Simulation summary

PET-OMat-S (machine-learned potential) gives ZrAl₂Si in No. 139 a volume of 16.8 Å^3/atom.
hybrid DFT (HSE06) predicts that ZrIrGe in No. 62 has a theoretical energy gap of 0.00 eV. Experimentally, ZrIrGe (Pnma) has a band gap of 0 eV (a metal, no gap).
hybrid DFT (HSE06) predicts that the (0001) surface of In₈GaSn₆ in No. 148 (film 12.7 angstroms in thickness) has a theoretical energy gap of 0.00 eV.
DFT (r2SCAN) gives a neutral vacancy on the Pt sublattice (next to 9 Pt and 3 Ru) in Ru₃RhPt₂ in No. 156 (54-site supercell) a D(E) averaged from about 0.4 eV below to about 0.4 eV above E_F of 1.006 states/eV per atom.
mBEEF predicts that Mg₄Ce₂PtCu in No. 6 has a magnetic moment of 0.31 μB/atom.
SevenNet-0 (machine-learned potential) predicts that the (001) surface of InGa₂AlO₆ in No. 15 (film 10.4 angstroms in thickness) has a surface formation energy of 1.14 J m⁻².
WC gives the (001) surface of ScAlGe in I4/mmm (13.7 Å film) (remark: doubtful: it includes the strain energy of another functional's geometry) a surface formation energy of 0.97 J m⁻².
WC predicts that CsIBr in No. 8 (remark: doubtful) has a m_h* (harmonic average over directions) of 1.360 m_0.
r²SCAN+SOC gives CsRb₂MgBr₅ in No. 71 a theoretical minimum direct band gap of 4.479 eV.
M06-2X gives In₃Ga₂AlN₆ in No. 3 a theoretical max. energy gap near E_F of 5.038 eV and a theoretical electronic gap between occupied and empty levels of 5.038 eV.
DFT (PBEsol) predicts that the (010) surface of SrCuMnTe₃ in No. 11 (film 4.1 angstroms in thickness) has a work function of 4.76 eV.
DFT (r2SCAN) gives the (110) surface of SiN2 in Pa-3 (4.7 Å film) a CBM depth below vacuum of 5.06 eV.
hybrid DFT (HSE06) predicts that a Ge dopant on a Ga site in Ca₂IrGaO₆ in No. 12 (site fraction 1/4) has a D(E) averaged from about 0.4 eV below to about 0.4 eV above E_F of 0.061 states/eV per atom, a spin polarisation of the electronic states near the Fermi level of -99.74 %, a total spin moment per cell of 7 μB and a largest on-site spin moment of 1.026 μB.
DFT (r2SCAN) predicts that Ni₈Sn₂Sb in No. 71 has a volume of 13.4 Å^3/atom.
HSEsol gives a C dopant on an O site in ceria (ceric oxide) (6.25% C doping) (remark: doubtful) a theoretical max. energy gap near E_F of 0.987 eV. Experiment gives undoped CeO2 (Fm-3m) a band gap of 3.2 eV (approximate value).
DFT (PBEsol) predicts that an As dopant on an O site (site 1 of 3) in BaTiV₂O₈ in No. 12 (site fraction 1/32) (remark: doubtful: the moment doesn't fit the electron count, so bands are partly filled on this k-mesh) has a total spin moment per cell of 0.666 μB and a largest on-site spin moment of 0.085 μB.